Computed values

When a (10-10)-oriented surface of AuClRb2 [R-3m, rhombohedral] (slab thickness = 8.1 Å) is calculated with mBEEF, the computed VBM–CBM gap is 1.09 eV.

We ran PBEsol on a neutral Al-on-As antisite (site 1 of 5) in Ga3Al3NAs5 [Pm] (24-atom cell) and found that its average DOS within approximately ±0.4 eV of the Fermi level is 0.182 states/eV per atom.

We ran MACE-MPA-0 (machine-learned potential) on Sc7MoN8 [P4/mmm] (far pair) and found that its pair interaction energy (negative = attractive) is 0.312 eV.

When ordered AgCu2AsSe1.5S2.5 [Cm, monoclinic] is calculated with r²SCAN, the average distance d_avg from S to the 4 nearest atoms is 2.340 angstrom and the average distance d_avg from Se to the 4 nearest atoms is 2.462 angstrom.

When Bi5In2Ni4Sn [P-42m, tetragonal] is calculated with r²SCAN, the average DOS within approximately ±0.4 eV of the Fermi level is 0.521 states/eV per atom and the E_mix (ref. Ni2InSn3 and Ni2InBi3, both P42/mcm) is 22.45 meV/atom.

We ran HSE06 on CsFrH2O2 [Cm, monoclinic] and found that its isotropic shear modulus μ (Hill approximation) is 5.96 GPa, its Hill-averaged Young's modulus is 15.06 GPa, its E_mix (ref. FrHO and CsHO, both Cmc21) is 1.359 meV/atom, its isotropic Poisson ratio (VRH) is 0.263, its speed of sound (longitudinal, polycrystalline) is 1.861 km s⁻¹ and its shear sound speed (polycrystalline) is 1.055 km s⁻¹.

When a (11-20)-oriented surface of Br3InSn [R3c, rhombohedral] (slab thickness = 4.0 Å) is calculated with HISS, the computed Eg^dir is 3.976 eV.

We ran optB86b-vdW on the Co_Cr defect in Cr4HfNb [F-43m, cubic] (sublattice concentration 1/16) and found that its average DOS within approximately ±0.4 eV of the Fermi level is 0.995 states/eV per atom.

We ran PBEsol on a (10-11)-oriented surface of O12Sc6Ta [R-3, rhombohedral] (slab thickness = 11.8 Å) and found that its average DOS within approximately ±0.2 eV of the Fermi level is 0.497 states/eV per atom.

When ordered GeS0.375Te0.625 [Cm, monoclinic] is calculated with PBEsol, the computed widest DOS gap near the Fermi level EF is 0.463 eV and the computed electronic gap between occupied and empty levels is 0.463 eV.

We ran SevenNet-l3i5 (machine-learned potential) on the neutral H_i defect in silver antimonate (AgSbO3) [C2/m, monoclinic] (relative to the pure elements, supercell of 30 atoms) and found that its E_f is -0.15 eV.

We ran PET-MAD-S 1.6 (machine-learned potential) on TiTa5Al2C4 [P-3m1] and found that its formation energy is -0.73 eV atom⁻¹.

When ZnIr2Sn2 [P-3m1] is calculated with PBEsol (remark: without LO-TO splitting), the highest Γ-point phonon frequency is 194 cm-1.

We ran PBEsol on B substituting for C in Ti4C2PSe [P-6m2] (1 in 8) and found that its average DOS within approximately ±0.4 eV of the Fermi level is 0.454 states/eV per atom.

When a (101) thin film of Ru2Ta3W (parent-cubic {310} orientation, with a thickness of about 9 Å) is calculated with HSE06, the vacuum work function is 4.28 eV.

When the (001) surface of LaFeF6 [Fm-3m] (8.5 Å film) is calculated with r²SCAN, the net spin moment is 0.62 μB per atom.

We ran HSE06 on the neutral V_Ru defect in Pt6Rh2Ru [C2/m, monoclinic] (periodic cell with 36 atoms) and found that its average DOS within approximately ±0.4 eV of the Fermi level is 1.021 states/eV per atom.

When the Ca_Sr defect (site 2 of 2) in CoFe2O9Sr3 [P-3m1, trigonal] (sublattice concentration 1/9) is calculated with SOGGA (remark: doubtful: it includes the strain energy of another functional's geometry), the substitution energy is 0.22 eV.

We ran PBEsol on the neutral Sc_Ba defect in Ba2O6ScTa [Amm2, orthorhombic] (periodic cell with 30 atoms) and found that its computed widest DOS gap near the Fermi level EF is 2.178 eV and its computed electronic gap between occupied and empty levels is 0.000 eV. As measured, undoped Ba2O6ScTa (Fm-3m) has a band gap of 4.66 eV (powder, diffuse reflectance).

We ran r²SCAN on a (110)-oriented surface of PdZn5 [Amm2, orthorhombic] (slab thickness = 4.6 Å) and found that its computed VBM–CBM gap is 0.00 eV.

When a (001)-oriented surface of Ag6MgPd2 [C2/m, monoclinic] (slab thickness = 12.0 Å) is calculated with SOGGA (remark: doubtful: it includes the strain energy of another functional's geometry), the surface energy γ is 1.39 J/m2.

When Hg substituting for Zn (site 3 of 4) in Zn8S7Se [P-4m2] (12.5% Hg) is calculated with WC, the computed widest DOS gap near the Fermi level EF is 1.202 eV and the computed electronic gap between occupied and empty levels is 1.202 eV.

When a (10-10)-oriented surface of As2CuZr6 [P-62m, hexagonal] (slab thickness = 19.2 Å) is calculated with LDA (remark: doubtful: it includes the strain energy of another functional's geometry), the surface energy γ is 1.86 J/m2.

We ran SevenNet-0 (machine-learned potential) on the neutral Te_Sb defect in Bi2Sb2Te3 [R-3m, rhombohedral] (relative to the pure elements, supercell of 28 atoms) and found that its E_f is 0.33 eV.

When the (010) surface of Mg2Cd3STe4 [Cm] (6.7 Å film) is calculated with HSE06, the avg. NN distance rNN is 2.647 angstrom, the distance between the top and bottom atomic planes of the slab is 5.029 angstrom and the shortest interatomic distance is 2.422 angstrom.

When Li8O2BrCl3 [Amm2] is calculated with LAK (remark: doubtful: it includes the strain energy of another functional's geometry), the E_mix (ref. Li4OBr2 and Li4OCl2, both I4/mmm) is 5.158 meV/atom.

We ran HSE06 on Ag3SnSr2Zn4 [C222, orthorhombic] and found that its average DOS within approximately ±0.4 eV of the Fermi level is 0.390 states/eV per atom.

When a (10-10)-oriented surface of Sc3Si2Zn4 [P-62m, hexagonal] (slab thickness = 5.6 Å) is calculated with SOGGA, the computed VBM–CBM gap is 0.00 eV.

We ran HSE06+D3 on ordered Mo0.5W0.5SSe [P2/m, monoclinic] and found that its average distance d_avg from W to the 6 nearest atoms is 2.448 angstrom and its average distance d_avg from Mo to the 6 nearest atoms is 2.447 angstrom.

We ran PBEsol on a neutral As interstitial in Hf3ZrSb2As2 [P3m1] (32-atom cell) and found that its average DOS within approximately ±0.4 eV of the Fermi level is 0.372 states/eV per atom.

We ran rev-vdW-DF2 on PtTe4Ti [P-3m1, trigonal] and found that its average DOS within approximately ±0.4 eV of the Fermi level is 0.541 states/eV per atom.

We ran r²SCAN on a (110)-oriented surface of Co4Zn [I4/m, tetragonal] (slab thickness = 7.8 Å) and found that its avg. NN distance rNN is 2.392 angstrom, its distance between the top and bottom atomic planes of the slab is 6.830 angstrom and its shortest interatomic distance is 2.335 angstrom.